{"formula": "trigonal Fe3B7O13Cl boracite", "case": "neutral B vacancy (site 3 of 3), 48-atom supercell", "xc": "hybrid DFT (HSE06)", "remark": "doubtful", "calculated widest gap near the Fermi level [eV]": 1.579}
{"formula": "InSc2YN4", "sg": "#12", "xc": "r2SCAN+D3(BJ)", "calculated widest gap near the Fermi level [eV]": 1.156, "calculated gap between filled and empty levels [eV]": 1.156}
{"formula": "Co", "sg": "Fm-3m", "expt.": "Co (cubic close-packed (fcc), nanocrystalline, Fm-3m): ordered moment 1.8 μB (film, 21.6 nm, for Co, 300 K, SQUID magnetometry)", "xc": "hybrid DFT (HSE06)", "density of states within about 0.2 eV of the Fermi level [states/eV per atom]": 0.429, "spin polarisation near the Fermi level [%]": -53.68, "largest spin moment on one atom [μB]": 1.988}
{"formula": "InGa4P2Sb3", "sg": "Cm", "case": "Pb substituting for Ga (next to 1 P and 3 Sb), 1 in 12", "xc": "DFT (r2SCAN)", "substitution energy [eV]": 1.57}
{"formula": "AlCuSeS", "sg": "#9", "xc": "DFT (r2SCAN)", "hole mass (harmonic mean over directions) [m_e]": 0.607, "shear modulus (Hill average) [GPa]": 34.67, "Young's modulus (Hill average) [GPa]": 90.78, "Poisson's ratio (Hill average)": 0.309, "longitudinal speed of sound in a polycrystal [km/s]": 5.461, "transverse speed of sound in a polycrystal [km/s]": 2.870}
{"formula": "Ag3PSe4", "sg": "#31", "case": "Sb-for-Se substitution (site 1 of 3), 1 in every 16 substituted", "xc": "hybrid DFT (HSE06)", "substitution energy [eV]": 1.31}
{"formula": "ZnNbSc2", "sg": "#123", "case": "neutral Sc-on-Zn antisite, 32-atom supercell", "xc": "hybrid DFT (HSE06)", "density of states within about 0.4 eV of the Fermi level [states/eV per atom]": 0.677}
{"formula": "NiAl3Rh4Mo8", "sg": "#139", "xc": "hybrid DFT (HSE06)", "remark": "doubtful: it includes the strain energy of another functional's geometry", "energy of formation [eV per atom]": -0.15}
{"formula": "Au2Ca4Sr", "case": "thin film exposing the (001) face, ~8 Å thick, indexed on the ordered crystal's axes", "xc": "AM05", "work function [eV]": 1.34}
{"formula": "AlNiEr", "sg": "#189", "xc": "DFT-PBEsol", "volume [Å³ per atom]": 17.2}
{"formula": "CaHe2ZrF6", "sg": "#225", "case": "(110) surface, 6.0-Å-thick slab", "xc": "DFT (r2SCAN)", "calculated smallest direct gap [eV]": 7.451}
{"formula": "AlGa2Mg3", "case": "thin film exposing the (010) face, approximately 7 Å in thickness, {001}-oriented in the parent tetragonal frame, indium in place of the outermost magnesium", "xc": "PBEsol+D3(BJ)", "work function [eV]": 4.21}